DFT results

* CoNb4As (P4/mcc): r2SCAN+rVV10 DOS within ~0.4 eV of E_F 0.738 states/eV per atom
* γ-titanium monoaluminide (P4/mmm), substitutional scandium on the aluminum site (ScAl), 1 in 16: r2SCAN DOS within ~0.4 eV of E_F 0.874 states/eV per atom
* PbCa2Br6(10-10) surface (P-31m), 12.6 Å film: PET-OMat-S+D3(BJ) (machine-learned potential) surface formation energy 0.41 J/m2
* MoSi3C4 (Fmm2): LDA theoretical bandgap 0.00 eV
* roterbärite (BiPdCuSe3), (010) surface plane, 7.9 Å film: HSE06 theoretical minimum direct band gap 0.959 eV
* Mo3W2Nb(010) surface (Cmmm), 19.0 Å film: r2SCAN work function 3.83 eV
* 2H-tantalum(IV) selenide: HSE06+D3(BJ) DOS within ~0.4 eV of E_F 0.538 states/eV per atom
* Pt2NiGe4 (R-3m), neutral Pt vacancy, 28-atom cell: MS-PBEl DOS within ~0.4 eV of E_F 0.378 states/eV per atom
* PdYBa2O6 (Fm-3m), substitutional lanthanum on the yttrium site (LaY), 1 in 4: MACE-MPA-0 (machine-learned potential) substitution energy E_sub 0.31 eV
* InZr2(10-10) surface (P63/mmc), 8.7 Å film: r2SCAN work function 3.83 eV
* 4H-zinc monosulfide, substitutional scandium on the zinc site (ScZn) (site 2 of 2), 1 in 16: AM05 (remark: doubtful: it includes the strain energy of another functional's geometry) substitution energy E_sub -0.39 eV
* Sn2CaBa3Sb4 (C2): PBEsol density 5.875 g/cm^3, average nearest-neighbor distance 3.209 Å, cell length a 8.630 Å, lattice constant b 9.829 Å, unit cell dimension c 8.597 Å, lattice parameter β (conventional cell) 114.2 °
* Ni2PdCo3(101) surface (P4/mmm), 9.8 Å film: vdW-DF2 net spin moment 1.16 Bohr magnetons per atom
* α-elemental tin, substitutional molybdenum impurity (MoSn), 1 in 32: PET-OMat-S (machine-learned potential) substitution energy E_sub 3.25 eV
* antifluorite rubidium(I) oxide: LDA theoretical maximum bandgap in the neighbourhood of the Fermi energy 1.288 eV, theoretical energy gap between occupied and unoccupied states 1.288 eV
* AlTiN (I-4m2), neutral missing aluminum atom (VAl), 30-atom cell: HSE06 (remark: doubtful: the average over energy may be far from the value at the Fermi level itself, and can even change the other way) DOS within ~0.4 eV of E_F 0.386 states/eV per atom
* Pb7S2Se2Te3 (P-1): LDA theoretical maximum bandgap in the neighbourhood of the Fermi energy 0.421 eV, theoretical energy gap between occupied and unoccupied states 0.421 eV
* Ba2SeTe(11-20) surface (R-3m), 9.5 Å film: r2SCAN surface formation energy 0.58 J/m2
* AlMoNbTi(110) surface (P4mm), 9.2 Å film: HSE06 work function 4.71 eV
* HfTi2VO8, (001) film, about 10 Å thick (on the ordered crystal's own axes), with S for the outermost O: HSE06 DOS within ~0.2 eV of E_F 0.069 states/eV per atom, DOS spin polarization near E_F 18.99 %, maximum atom-resolved spin moment 1.535 μB
* NiFe2B(100) surface (Pnma), 7.9 Å film: r2SCAN net spin moment 1.33 Bohr magnetons per atom
* Hf2BN (Cmcm), (001) surface, 9.5 Å film: mBEEF DOS within ~0.2 eV of E_F 0.425 states/eV per atom
* Nb2F5 (Im-3m), neutral F vacancy (site 2 of 2), 42-atom cell: r2SCAN (remark: doubtful: the average over energy may be far from the value at the Fermi level itself, and can even change the other way) DOS within ~0.4 eV of E_F 0.164 states/eV per atom
* PtAl2, (311) film, about 7 Å thick, with In for the outermost Al: WC DOS within ~0.2 eV of E_F 0.522 states/eV per atom
* Ni4PdPt3(110) surface (P4mm), 7.6 Å film: HSE06 (remark: doubtful: the cells may be in different spin or electronic states, so their differences needn't come from the stated change) net spin moment 0.73 Bohr magnetons per atom
* Tl5Te3 (I4/mcm), P substituting for Te (10-fold site), 1 in 12: PBEsol substitution energy E_sub 1.73 eV
* SrAgCrSe3 (P21/m), Br substituting for Se (next to 3 Ag and 1 Cr), 8.33% Br: PBEsol+DMFT largest persistent d-electron local moment in the paramagnet 4.064 μB, max. d-shell μ_inst 4.162 μB
* thortveitite (scandium pyrosilicate), substitutional erbium on the scandium site (ErSc), 1 in 8: HSE06 theoretical energy gap between occupied and unoccupied states 6.509 eV, total magnetization of the cell 3 μB, maximum atom-resolved spin moment 2.962 μB
* GaZnMg(11-20) surface (P-6m2), 8.7 Å film: PET-OMat-S (machine-learned potential) surface formation energy 0.67 J/m2
* SrBaTe2 (R-3m), neutral copper interstitial (Cu_i), 28-atom cell: r2SCAN maximum host-atom displacement 0.194 Å
* digallium pentatelluride (Ga2Te5) (Cmc21): HSE12s theoretical bandgap 1.25 eV; vs measured: Ga2Te5 (I4/m): smallest direct gap 1.36 eV (film, optical absorption corrected for scattering)
* NiRuSc2(110) surface (Fm-3m), 4.4 Å film: r2SCAN+rVV10 (remark: doubtful) DOS within ~0.2 eV of E_F 0.589 states/eV per atom